First-principles data

HSE06+D3 gives LiCrGe₂O₆ pyroxene (remark: in its own antiferromagnetic order) a magnetic moment per atom of 0.00 μB/atom.
HSEsol predicts that CeRhAs (Pnma) has a heat of formation of -1.35 eV atom⁻¹.
BLYP gives L12 Cu₃Au (#221) an isotropic shear modulus of 29.3 GPa, an isotropic Young's modulus of 81.0 GPa, an orientation-averaged Poisson's ratio of 0.380, a stiffness matrix element C11 of 138 GPa, a stiffness matrix element C12 of 100 GPa and a stiffness matrix element C13 of 100 GPa. Experimentally, it has a C11 of 190.7 GPa (fcc, single crystal, ordered) and a C12 of 135 GPa (L1_2, single crystal, 298 K). Experimentally, Cu3Au (fcc, Fm-3m) has a Young's modulus of 114.74 GPa (polycrystal).
RPBE predicts that Mg₃Al₂Si₃O₁₂ (#230) has a calculated band gap of 4.87 eV. Experiment gives Mg3Al2Si3O12 (Ia-3d) a band gap of 8.7 eV (pyrope, 300 K, normal-incidence specular reflectance).
optB88-vdW predicts that PrNi5 (P6/mmm) (remark: 4f moments left out) has a magnetic moment per atom of 0.23 μB/atom.
PBE gives cadmium indium sulfide (CdIn₂S₄) (#227) (remark: of the electrons alone, at long wavelengths) an optical index n of 2.70 and an optical birefringence of 0.000. As measured, CdIn2S4 (Fd-3m) has a refractive index of 2.55.
rVV10 gives NbMn₂ (#194) a volume of 13.4 Å^3/atom.
B3LYP gives roquesite (copper indium sulfide) a volume of 22.6 Å^3/atom. Experimentally, it has a volume of 21.22 Å³/atom (diffraction).
AM05 gives Zn3As2 (P42/nmc) a lattice constant a of 8.282 Å and a c-axis length of 11.643 Å. Measurements on it find a = 8.32, c = 11.76 Å (Zn3P2 type).
r²SCAN+D4 predicts that α-ferric oxide (#167) has an isotropic shear modulus of 88.6 GPa, an isotropic Young's modulus of 234 GPa, an orientation-averaged Poisson's ratio of 0.322, a stiffness matrix element C11 of 366 GPa, a stiffness matrix element C12 of 181 GPa and a stiffness matrix element C13 of 145 GPa. Measurements on Fe2O3 (R-3c) find a shear modulus of 93 GPa (trigonal, 293 K, polycrystal average from single-crystal data), a Young's modulus of 275 GPa (hematite), a Poisson's ratio of 0.308 (hematite, polycrystal, 298 K, ultrasonic interferometry) and a C11 of 355.9 GPa (single crystal, 298 K, ultrasonic).
CAM-B3LYP gives 2H-MoSe2 (P63/mmc) (on the r2SCAN+rVV10 structure) a calculated band gap of 3.80 eV. Measurements on it find a band gap of 1.1 eV (layer-type).
rev-vdW-DF2 gives α-beryllium hydride a heat of formation of -0.10 eV atom⁻¹. Experiment gives BeH2 (phase not stated) a formation enthalpy of -19.3 kJ/mol.
r2SCAN gives half-Heusler MnNiSb (F-43m) a local spin moment on Mn of 3.89 Bohr magnetons. Experiment gives it an ordered moment of 3.85 μB (half-Heusler, for Mn, spin moment only, XMCD sum rules).
optB88-vdW predicts that NaCl-type calcium selenide has a stiffness matrix element C33 of 118 GPa, a stiffness matrix element C44 of 28.0 GPa and a stiffness matrix element C66 of 28.0 GPa.
PBE0 predicts that orthorhombic lead bromide has a lattice constant a of 8.204 Å, a b-axis lattice constant of 4.701 Å and a c-axis length of 10.290 Å. As measured, PbBr2 (Pnma) has a = 8.068, b = 4.767, c = 9.466 Å (diffraction, on the paper's own axes).
r2SCAN gives BaSn₅ (#191) a heat of formation of -0.27 eV atom⁻¹.